Simulation summary

NaNbO2 (P63/mmc) | PET-OMat-S (machine-learned potential) | volume: 11 A^3/atom [experiment: volume 11.01 Å³/atom (diffraction)]
S2 Si1, 2D form | revPBE+D3(BJ) | orientationally averaged effective hole mass (harmonic average): 0.624 m_e
Al1 Ca2 O6 Ta1 (No. 87), uniaxial strain ∥ [100]: -1% | LDA | length of lattice vector c: 7.687 angstrom | ρ_calc: 5.949 g/cm^3 | average nearest-neighbor distance: 1.987 angstrom | minimum first-shell distance around Al: 1.872 angstrom | longest Al–neighbour distance in the first coordination sphere: 1.879 angstrom | average Poisson strain: 0.249 %
Hf3 Si8 Ta5 (No. 6) | PET-MAD-S 1.6 (machine-learned potential) | volume: 16 A^3/atom
wurtzite GeC (No. 186), hexagonal wurtzite as starting point | r2SCAN | E_form: 0.3 eV per atom
rock-salt RbI | RPBE | volume: 58 A^3/atom [experiment: volume 49.21 Å³/atom (diffraction)]
Au1 Cu5 Sn6 (No. 12), +1.5% uniaxial deformation along [100], cell otherwise fixed | PBE | calculated band gap: 0.0 eV
Bi1 Mg2 N4 V1 (No. 119) | PBE | total magnetic moment per atom: 0.1 μB/atom
N4 Nb3 Ti1 (No. 187), (0001) biaxial strain, ε = -2% | PBE | DOS near EF (about ±0.2 eV): 0.334 states/eV per atom | strain energy per atom: 19.53 meV per atom | mean in-plane stress (negative in compression): -14.98 GPa
Ba1 Hf2 O6 Pb1 (No. 123) | PBEsol (remark: without LO-TO splitting) | maximum zone-center phonon frequency (no LO-TO splitting): 762 1/cm
Hf1 Mo1 S4 (No. 6), using the WMoS4 cell parameters | LDA | calculated band gap: 0.0 eV
hexagonal close-packed Ru | WC | DOS near EF (about ±0.2 eV): 0.785 states/eV per atom | average vF: 6.843 10⁵ m/s
anatase TiO2 (I41/amd), -3% biaxial strain in the (001) plane | PBEsol | volume: 11 A^3/atom [experiment: unstrained TiO2 (I41/amd): volume 11.36 Å³/atom (diffraction)]
O7 Sb2 Sn2 (No. 227) | r2SCAN | orientationally averaged effective hole mass (harmonic average): 2.568 m_e
fcc Rh | LDA | DOS near EF (about ±0.2 eV): 1.222 states/eV per atom | average vF: 6.410 10⁵ m/s
tetragonal K2SnCl6 | PBE (remark: doubtful: it includes the strain energy of another functional's geometry) | E_form: -1.5 eV per atom [experiment: K2SnCl6 (Fm-3m): formation enthalpy -1518 kJ/mol (single crystal, 298 K)]
In1 O6 Sc3 (No. 146) | PBEsol | orientationally averaged effective hole mass (harmonic average): 2.453 m_e
O6 Si2 Zr1 (No. 21) | PBEsol | ρ_calc: 2.613 g/cm^3 | average nearest-neighbor distance: 1.660 angstrom | cell parameter a: 5.188 angstrom | lattice parameter b: 9.919 angstrom | length of lattice vector c: 6.011 angstrom | Zr-site bond length averaged over the 4 nearest neighbours: 1.948 angstrom
Al1 Co1 (No. 221), using the RhAl cell parameters | r2SCAN | average nearest-neighbor distance: 2.579 angstrom | Co-site bond length averaged over the 8 nearest neighbours: 2.579 angstrom
Y2Sc2InN5 (R3m) | r2SCAN | orientationally averaged effective hole mass (harmonic average): 0.436 m_e
GaAl4As5 (I-4) | AM05 (remark: doubtful) | electron effective mass: 0.09 m_e
Cu1 Ge4 Se2 Te3 (No. 8) | PBEsol | E_form: -0.1 eV per atom
Al2 Cu1 S5 Sn1 (No. 156) | LDA | DOS near EF (about ±0.2 eV): 0.316 states/eV per atom
Mo2IrCu (Pmm2), at 8 GPa | PBEsol | longest Ir–neighbour distance in the first coordination sphere: 2.768 angstrom | volume change: -2.618 %